DFT results

Compound & Space group & System & Method & Remark & Result & measured \\
\hline
MoAg4 & I4/m & keeping the MoPd4 lattice & PBEsol & - & near-Fermi-level density of states (DOS, window half-width ≈ 0.2 eV) 1.098 states/eV per atom & - \\
BaZnCd6 & P4/mmm & - & HSE06 & - & formation energy from the elements -0.16 eV/atom & - \\
Hf5CrN6 & C2/m & - & PBEsol & not the ground state & volume per atom 11.0 Å3/atom & - \\
Mo3Ir2Ni & P-6m2 & - & PET-OMat-S (machine-learned potential) & - & elastic constant C44 114.4 GPa; Hill-averaged Poisson ratio 0.329; polycrystalline longitudinal sound velocity 5.238 km/s; aggregate shear-wave velocity V_S 2.644 km/s; Debye temperature from elastic constants 361.9 K & - \\
In2Ru & P4/mmm & - & r2SCAN & - & volume per atom 21.1 Å3/atom & - \\
ordered InAs0.5Sb0.5 & R3m & - & LDA & - & volume per atom 30.6 Å3/atom & - \\
cubic perovskite barium plutonate & - & - & OFR2 & - & volume per atom 16.5 Å3/atom & BaPuO3 (Pnma): volume 16.84 Å³/atom (diffraction) \\
Ti6ZnGa & Pm-3 & - & PBEsol & - & formation energy from the elements -0.25 eV/atom & - \\
GaB3N4 & Imm2 & P = 6 GPa & r²SCAN+D3(BJ) & - & distance from boron to the furthest atom in its first coordination sphere 1.574 Å; volume change -10.88 % & - \\
Sn4Si3 & R3m & - & SevenNet-0 (machine-learned potential) & - & volume per atom 28.7 Å3/atom & - \\
Hf4WMn5 & P4/mmm & - & PET-OMat-S (machine-learned potential) & - & lowest ω_opt(Γ) (< 0 if imaginary) 42.56 cm^-1 & - \\
AgCdGaTe2Se & Cc & - & PBEsol0 & - & calculated minimum direct band gap 1.541 eV & - \\